Calculations on Ti7S13 (space group P321) with r2SCAN+rVV10 (remark: the magnetic order is undecided) yield a largest atomic moment of 0.26 μB, a magnetisation of 0.05 T, a size of the spin polarisation at Fermi level of 77 % and a lead of parallel spins over the best other order of -0.5 meV per magnetic atom.

With band alignment (HSE06, as a correction to r2SCAN+rVV10), we obtain for a (10-10)-oriented surface of 2H-SiC (against: water) a margin for making hydrogen at pH 7 by HSE06 of 0.97 eV, a margin for making oxygen at pH 7 by HSE06 of 0.93 eV and a limiting margin for splitting neutral water by HSE06 at the most stable face of 0.93 eV.

With r2SCAN+rVV10, we obtain for Pd1 Pt17 S36 (space group #10) a volume of 19 Å³/atom.

Calculations on Y3Ru4Al12 (space group P63/mmc) with DFT (r2SCAN) (remark: the magnetic order is undecided) yield a net magnetic moment of 0.0 μB/atom.

Calculations on Ca5Ge2Te2 (space group Cmce) with DFT (r2SCAN) yield a formation energy of -1.3 eV/atom.

Calculations on Co1 Ga1 Ni2 (space group #139) with DFT (r2SCAN) yield a net magnetic moment of 0.6 μB/atom.

Calculations on Mg3Mo2O9 (space group Pnma) with HSEsol yield a formation energy of -2.4 eV/atom.

Calculations on Li3Tl2Cd6InTe4Se8 (space group P2) with r2SCAN+rVV10 yield a net magnetic moment of 0.0 μB/atom.

With r2SCAN+rVV10, we obtain for As1 Ge7 (space group #164) a bulk modulus of 67 GPa.

Calculations on Zn2GaO2N (space group Cmc21) with hybrid DFT (HSE06) yield a calculated least direct gap of 2.61 eV, a calculated band gap with spin-orbit coupling of 2.60 eV, a density of 5.79 g/cm³ and an energy above competing phases of 19 meV/atom.

When O8 Te3 Zr1 (Ia-3) is measured, the volume is 15.06 Å³/atom (293 K, diffraction). Calculations on O8 Te3 Zr1 (space group #206) with DFT (r2SCAN) yield a volume of 15 Å³/atom.

Calculations on 1T-NbS2 (space group #164) with r2SCAN+D4 yield a shear modulus of 30 GPa and a Young's modulus of 73 GPa.

Calculations on a neutral radium vacancy (VRa) in Bi2 Ra1 Te4 (space group #62) with r2SCAN+rVV10 yield a change of the net moment by a vacancy of 0.00 μB.

Calculations on O6 Sc2 W1 (space group #162) with DFT (r2SCAN) yield a density of 6.05 g/cm³, an energy above competing phases of 112 meV/atom and a cohesive energy of 6.77 eV/atom.

With RPBE, we obtain for the (001) surface of Pd6AsS (space group P21/c) an adsorption energy of H by RPBE of -0.06 eV.

Calculations on a (001)-oriented surface of Co2 Hf1 Li2 Si2 Zr1 (space group #115) (no spin) with DFT (r2SCAN) (remark: may be polar) yield a surface energy of 2.0 J/m2.

Calculations on the (001) surface of Zr3Ge2AsSeS2 (space group P4/nmm) with DFT (r2SCAN) (remark: on (001), next to Se and Zr) yield a barrier to splitting gaseous H2 in r2SCAN of 1.92 eV, an energy of H2's fragments side by side in r2SCAN of 1.66 eV and a transition-state energy for splitting H2 in r2SCAN of 1.92 eV.

With DFT (r2SCAN), we obtain for Re1 Si10 W4 (space group #71) a calculated band gap of 0.0 eV.

Calculations on a (0001)-oriented surface of Bi5 Cl2 Se2 Te4 (space group #166) with r2SCAN+rVV10 yield a surface energy of 0.1 J/m2.

Calculations on Ge5O(AsO4)6 (space group R-3) with DFT (r2SCAN) yield a shear modulus of 44 GPa and a Young's modulus of 107 GPa.

Calculations on MgBe3Po2Te2 (space group P-4m2) with r2SCAN+rVV10 yield a calculated least direct gap of 2.04 eV.

Calculations on the (130) surface of MgCuAl2 (space group Cmcm) with DFT (r2SCAN) yield a work function of 4.1 eV.

Calculations on a (01-12)-oriented surface of O2 Pd6 Ra9 (space group #148) with DFT (r2SCAN) yield a surface energy of 0.5 J/m2.

Calculations on the (10-11) surface of Mg4ZrS5 (space group P63/mmc) with DFT (r2SCAN) (remark: may be polar) yield a surface energy of 1.1 J/m2.